Simulation summary

Formula  Space group  Case  Theory  Result  observed
LaAl₃Sn₂O₈ (211)  Pn3̄m, #224  -  DFT-r2SCAN  surface energy 1.0 J/m2  -
CdIn₅O₈ (111)  F4̄3m, #216  -  r2SCAN+rVV10  surface energy 1.0 J/m2  -
Na₂YS₂  P3̄m1, #164  -  DFT-r2SCAN  formation energy -1.7 eV/atom  -
CdSb2I2  R-3m  -  r2SCAN+D4  volume 37 Å³/atom  -
YAgMgTe₃  R3m, #160  -  DFT-r2SCAN  net magnetic moment 0.0 μB/atom  -
SrLa3Al6Th4Si6O10  R3m  -  DFT-r2SCAN  density 5.81 g/cm³; energy above competing phases 60 meV/atom; cohesive energy 6.11 eV/atom; states at Fermi level 0.07 per eV per atom  -
diaspore (AlO(OH))  Pnma, #62  -  DFT-r2SCAN  bulk modulus 155 GPa  bulk modulus = 145.3 GPa (ultrasonics by Haussühl)
Ti4B2C2O  P-6m2  -  DFT-r2SCAN  net magnetic moment 0.0 μB/atom  -
PH4Br  P4/nmm  (221) surface  r2SCAN+rVV10  surface energy 0.3 J/m2  -
Ta₂Mo₂O₁₁  C2/m, #12  -  DFT-r2SCAN  density 6.07 g/cm³; energy above competing phases 41 meV/atom; cohesive energy 6.41 eV/atom  -
ThSi3O8  C2/m  -  DFT-r2SCAN  net magnetic moment 0.0 μB/atom  -
Nb₂B₂C  P3̄m1, #164  -  DFT-r2SCAN  formation energy -0.7 eV/atom  -